Crystal; Symmetry; System; Method; Remark; Result; experimental value
tetragonal Hf-Ti-Zn compound HfTiZn; P4/nmm; -; HSE; doubtful: it relaxed to a cell whose proportions differ from the given one's by over 8%; incompressibility 100 GPa; -
cubic LiCo2Si (lithium cobalt silicide); Fm-3m; on the lattice of LiRh2Si; GGA-PBEsol; -; net spin moment 0.00 Bohr magnetons per atom; -
Ag2ZnSiS2Se2; C2; -; DFT-LDA; -; conduction-band effective mass 0.12 m_e; -
cubic ordered Mg0.75Hg0.25S; P-43m; +3% biaxial strain in the (110) plane, other dimensions held; PBEsol+D4; -; theoretical energy band gap 1.70 eV; -
hexagonal FeGe; -; -; DFT-LDA; -; net spin moment 0.76 Bohr magnetons per atom; FeGe (cubic B20, P213): saturation moment per atom = 0.5 μB
tetragonal Al1 As1 In2 P2; I-4m2; -0.8% biaxial strain in the (001) plane; rSCAN; -; theoretical energy band gap 1.33 eV; -
Lu2BrClI4; Pm; -; rVV10; -; conduction-band effective mass 0.84 m_e; -
rhombohedral Li4SrAs2 (lithium strontium arsenide); R-3m; -; GGA-PBEsol; without LO-TO splitting; highest phonon wavenumber at q = 0 (without LO–TO splitting) 426 cm⁻¹; -